[DFT (PBEsol)] orthorhombic MgCdSSe in Pmm2, ε_biax = +1.6% in the (010) plane: lowest optical phonon at the zone centre (negative if imaginary) = 63.16 cm⁻¹, mean lattice thermal conductivity at 300 K = 8.351 W/(m K), mean lattice thermal conductivity at 300 K with a single isotope of each element = 8.636 W/(m K)
[MACE-MPA-0 (machine-learned potential)] zeta′-Au5Sn: volume = 19 Å³/atom; vs lab value: volume 17.88 Å³/atom (diffraction)
[r2SCAN-L] rhombohedral Ir4Co in R-3m: density of states within about 0.2 eV of the Fermi level = 1.014 states/eV per atom, spin polarisation near the Fermi level = -12.45 %, largest spin moment on one atom = 1.659 μB
[evGW@r2SCAN] AgAuICl in Cm: theoretical smallest direct gap = 4.183 eV
[DFT-LDA] tetragonal NaAgZnSiTe4 in I-4: volume = 29 Å³/atom
[LDA (VWN)] gamma-TiAl in P4/mmm: density of states within about 0.4 eV of the Fermi level = 0.920 states/eV per atom
[r2SCAN meta-GGA] tetragonal RbTl2NbSe4 in I-42m (remark: without LO-TO splitting): highest zone-center phonon frequency = 313 cm-1
[DFT-LDA] hexagonal Nb2WAlC2 in P63mc: volume = 13 Å³/atom
[r2SCAN meta-GGA] β-HgS, +2.4% shear deformation between [110] and [001] (remark: without LO-TO splitting): highest zone-center phonon frequency = 159 cm-1; vs lab value: HgS (F-43m): highest zone-centre phonon 177 cm⁻¹ (film, optical spectra)
[rev-vdW-DF2] rhombohedral ZrS2 in R-3m, at 1.5 GPa (remark: without LO-TO splitting): highest zone-center phonon frequency = 324 cm-1; vs lab value: ZrS2 (P-3m1) at ambient pressure: highest zone-centre phonon 335 cm⁻¹ (Raman at room temperature)
[CHGNet 0.3.0 (machine-learned potential)] monoclinic MgZnPbSnS4 in P2/m, uniaxial strain ∥ [010]: -1.2%: volume = 21 Å³/atom
[DFT-LDA] Cs6Au4BrCl in I4/mmm (remark: doubtful: it includes the strain energy of another functional's geometry): energy of mixing from Cs3Au2Br and Cs3Au2Cl in the P4/mmm structure = 2.437 meV/atom
[PBEsol+DMFT] tetragonal NiAl4Si in P4/mmm, using the PtAl4Si cell parameters: theoretical band gap = 0.0 eV
[DFT (PBEsol)] hexagonal Ti4CuGaN2 in P-6m2: bulk modulus = 170 GPa
[r2SCAN meta-GGA] D03 Fe3Si, uniaxial strain ∥ [110]: -3.6%: lowest optical phonon at the zone centre (negative if imaginary) = 236.3 cm⁻¹
[HSE06 hybrid DFT] RbCd4P2As in P4/mmm: density = 5.248 g/cm³, mean distance to the nearest neighbour = 2.807 Å, lattice constant a = 4.465 Å, lattice constant c = 10.67 Å, mean distance from the Cd site to its 4 nearest neighbours = 2.746 Å
[PBE0] monoclinic Y2O2S in C2/c, using the Bi2O2S cell parameters: theoretical band gap = 3.9 eV; vs lab value: unstrained Y2O2S (P-3m1): band gap 4.8 eV
[DFT (PBEsol)] monoclinic Ba2N2F in C2/c, (001) biaxial strain, ε∥ = +2%, ε⊥ = 0 (remark: without LO-TO splitting): highest zone-center phonon frequency = 1317 cm-1
[r2SCAN meta-GGA] trigonal In2GaNAs2 in P3m1: density = 5.845 g/cm³, mean distance to the nearest neighbour = 2.293 Å, lattice constant a = 3.944 Å, lattice constant c = 9.770 Å, mean distance from the Ga site to its first shell of neighbours = 1.941 Å
[DFT (PBEsol)] RbCsS in F-43m: formation energy = -1.1 eV/atom
[MACE-MPA-0 (machine-learned potential)] Na2TiCrS4 in P2/m: volume = 18 Å³/atom
[DFT (PBEsol)] Ca2V2O7 in P-1 (remark: without LO-TO splitting): highest zone-center phonon frequency = 926 cm-1
[HSE06 hybrid DFT] tetragonal BaMg4Ga2Pb in P4/mmm: formation energy = -0.3 eV/atom
[r2SCAN meta-GGA] Cs2ZrCl6 in P-3m1: volume = 31 Å³/atom; vs lab value: Cs2ZrCl6 (Fm-3m): volume 31.31 Å³/atom (diffraction)
[SCAN+rVV10] HfTiS4 in P-3m1, +3.6% biaxial strain in the (0001) plane: energy relative to the unstrained cell = 27.12 meV/atom, mean in-plane stress, positive in tension = 5.674 GPa
[PBE0] half-Heusler ZrPtPb, using the ZrPtSn cell parameters: theoretical band gap = 1.8 eV
[MACE-MPA-0 (machine-learned potential)] triclinic CuAuCdGeS3Te in P1, at 4 GPa: lowest optical phonon at the zone centre (negative if imaginary) = 19.96 cm⁻¹
[HSE12s] zinc-blende GaN in F-43m, (110) biaxial strain, ε∥ = +2.4%, ε⊥ = 0: theoretical smallest direct gap = 2.758 eV; vs lab value: unstrained GaN (cubic, F-43m): band gap 3.3 eV
[rVV10] Y2S2BrI in Pmm2: lowest optical phonon at the zone centre (negative if imaginary) = 42.66 cm⁻¹
[SG4] trigonal AgRhS2 in P-3m1: bulk modulus = 117 GPa
[DFT-LDA] rhombohedral GeSbS3 in R-3: shear modulus (Hill average) = 19.11 GPa, Young's modulus (Hill average) = 48.90 GPa, elastic constant C11 = 95.00 GPa, elastic constant C12 = 37.44 GPa, elastic constant C13 = 18.10 GPa
[rVV10] monoclinic AgBS2 in C2/c: hole mass (harmonic mean over directions) = 0.740 m_e, shear modulus (Hill average) = 16.12 GPa, Young's modulus (Hill average) = 41.90 GPa, Poisson's ratio (Hill average) = 0.300, longitudinal speed of sound in a polycrystal = 3.835 km/s